Simulation summary

NiPt in R-3m by AM05 -> DOS near EF (about ±0.2 eV) 1.500 states/eV per atom, average vF 3.332 10⁵ m/s, spin polarization near the Fermi level -65.76 %, largest single-site spin moment (m_max) 0.808 Bohr magnetons; vs experimental value: Ni0.5Pt0.5 (alloy, Fm-3m): ordered moment = 0.28 μB (for Ni, magnetic diffuse neutron scattering)
NaCl-type SnSb, +2% [111] uniaxial strain, lateral dimensions fixed by r²SCAN (remark: doubtful: the k-mesh, or the interpolation on it, may be too coarse) -> DOS near EF (about ±0.2 eV) 0.414 states/eV per atom, average vF 13.96 10⁵ m/s
ordered Hf0.5Zr0.5 in #8 by GGA-PBEsol -> DOS near EF (about ±0.2 eV) 0.910 states/eV per atom
delta′-Ti2N, +2% biaxial strain parallel to (100) by GGA-PBE -> DOS near EF (about ±0.2 eV) 0.410 states/eV per atom
Hf2 Mo1 N3 in #71, P = 12 GPa by PBE+SOC -> DOS near EF (about ±0.2 eV) 0.347 states/eV per atom
Pt2 Si1 Ta1 in #26, -0.75% strain applied along the [001] axis by r²SCAN -> DOS near EF (about ±0.2 eV) 0.438 states/eV per atom
ordered HgS0.5Te0.5 in #166, P = 3 GPa by r²SCAN -> DOS near EF (about ±0.2 eV) 0.460 states/eV per atom, average vF 6.190 10⁵ m/s
PtAgCuAl in Pmmm, +2% biaxial strain in the (001) plane by LDA -> DOS near EF (about ±0.2 eV) 0.382 states/eV per atom, average vF 6.759 10⁵ m/s, strain energy Es 7.618 meV per atom, half-trace of the in-plane stress tensor (compression negative) 4.327 GPa
B2 TiAl in #221 by TPSS -> DOS near EF (about ±0.2 eV) 1.084 states/eV per atom, average vF 2.827 10⁵ m/s
rock-salt CdTe in Fm-3m by GGA-PBE -> DOS near EF (about ±0.2 eV) 0.435 states/eV per atom, average vF 5.407 10⁵ m/s
Hf1 Mo1 S6 Ti1, 2D sheet, at the lattice parameters of HfSnMoS6 by GGA-PBEsol -> DOS near EF (about ±0.2 eV) 0.454 states/eV per atom, spin polarization near the Fermi level 95.02 %, largest single-site spin moment (m_max) 1.342 Bohr magnetons
L12 ScIr3 in #221 by optB86b-vdW -> DOS near EF (about ±0.2 eV) 1.032 states/eV per atom, shear modulus (VRH average) 123.5 GPa, E_VRH 320.0 GPa, stiffness matrix element C11 354.6 GPa, stiffness matrix element C12 213.5 GPa, stiffness matrix element C44 179.7 GPa
Al2TeI2, sheet by LDA -> DOS near EF (about ±0.2 eV) 0.351 states/eV per atom
C1 N1 Zr2 in #166 by RPBE -> DOS near EF (about ±0.2 eV) 0.264 states/eV per atom, average vF 8.008 10⁵ m/s
SrSbSe2Br, sheet by r²SCAN -> DOS near EF (about ±0.2 eV) 0.355 states/eV per atom
Ru in Fm-3m by GGA-PBE -> DOS near EF (about ±0.2 eV) 1.114 states/eV per atom, energy relative to hcp 118.5 meV per atom
In2 S1 in #224 by GGA-PBE (remark: doubtful) -> DOS near EF (about ±0.2 eV) 0.957 states/eV per atom
Pt2Ag2AlAs in P4mm, +1% biaxial strain in the (100) plane by revPBE -> DOS near EF (about ±0.2 eV) 0.542 states/eV per atom
Ti4B3C in Pm, +2.4% biaxial strain in the (001) plane, other dimensions held by GGA-PBE -> DOS near EF (about ±0.2 eV) 0.504 states/eV per atom, strain energy Es 18.94 meV per atom, half-trace of the in-plane stress tensor (compression negative) 11.76 GPa
Cd3BiNAs2 in P-6m2, at 1.5 GPa by rSCAN -> DOS near EF (about ±0.2 eV) 0.162 states/eV per atom
Co1 Cu1 in #187 by LDA -> DOS near EF (about ±0.2 eV) 1.189 states/eV per atom, average vF 2.809 10⁵ m/s, spin polarization near the Fermi level -66.21 %, largest single-site spin moment (m_max) 1.449 Bohr magnetons
Ge3Si2C in P3m1, -1.5% biaxial strain in the (0001) plane, other dimensions held by GGA-PBE -> DOS near EF (about ±0.2 eV) 0.094 states/eV per atom
L12 Pt3Fe in #221 by RPBE (remark: not the ground state) -> DOS near EF (about ±0.2 eV) 0.942 states/eV per atom, average vF 3.549 10⁵ m/s, spin polarization near the Fermi level -29.29 %, largest single-site spin moment (m_max) 3.488 Bohr magnetons; vs experimental value: ordered moment = 3.3 μB (Cu3Au type, for Fe, 0 K, saturation moment)
C1 Si3 in #164 by r²SCAN -> DOS near EF (about ±0.2 eV) 0.184 states/eV per atom